When Al1 As2 Sc1 in I-42d, no. 122 is calculated with HSE, the computed min. direct gap is 2.20 eV, the ρ_calc is 3.59 g cm⁻³ and the energy above the lowest-energy combination of other phases is 314 meV/atom.
When Cu2CdCl4 in I-4 is calculated with HSE, the computed min. direct gap is 2.48 eV.
When Cl5 Cs1 Ir1 in P2/c, no. 13 is calculated with r²SCAN+rVV10, the computed min. direct gap is 0.30 eV.
When Ba1 F1 In1 O2 in P4/mmm, no. 123 is calculated with HSE, the computed min. direct gap is 3.67 eV.
When S1 Se2 Ti1 in P21/m, no. 11 is calculated with HSE, the computed min. direct gap is 0.75 eV.
Experimentally, ZnTe (P63mc) has a band gap of 2.3 eV (nanostructure, micro-photoluminescence of single nanowires at room temperature). When wurtzite zinc telluride is calculated with HSE, the computed min. direct gap is 2.26 eV.
We ran r²SCANh on Be1 Cl1 F1 in P41, no. 76 and found that its computed min. direct gap is 8.05 eV, its ρ_calc is 2.00 g cm⁻³ and its energy above the lowest-energy combination of other phases is 41 meV/atom.
We ran r²SCAN on La1 Na1 O6 Re1 Ti1 in P21, no. 4 and found that its computed min. direct gap is 0.52 eV.
When Dy1 S3 Sc1 in R32, no. 155 is calculated with HSE (remark: 4f levels left out), the computed min. direct gap is 3.12 eV.
When Li2CaC in Fm-3m is calculated with r²SCAN+rVV10, the computed min. direct gap is 0.77 eV.
When Al4 As7 Li9 in F-43m, no. 216 is calculated with HSE, the computed min. direct gap is 0.96 eV.
When schafarzikite-type MgSb2O4 is calculated with r²SCAN+rVV10, the computed min. direct gap is 2.70 eV.
We ran HSE on Sr2NCl (strontium nitride chloride) in R-3m, no. 166 and found that its computed min. direct gap is 2.92 eV.
When CuScO2 (3-layer polytype, R-3m) is measured, the optical gap is 3.88 eV (powder, UV-vis absorption spectra). We ran HSE on hexagonal delafossite copper scandium oxide and found that its computed min. direct gap is 3.77 eV, its ρ_calc is 4.56 g cm⁻³ and its energy above the lowest-energy combination of other phases is -14 meV/atom.
When Ag1 As1 Be1 O4 in R-3m, no. 166 is calculated with HSE, the computed min. direct gap is 4.13 eV.
When NiCrOF5 in P1 is calculated with r²SCAN+U, the computed min. direct gap is 1.79 eV.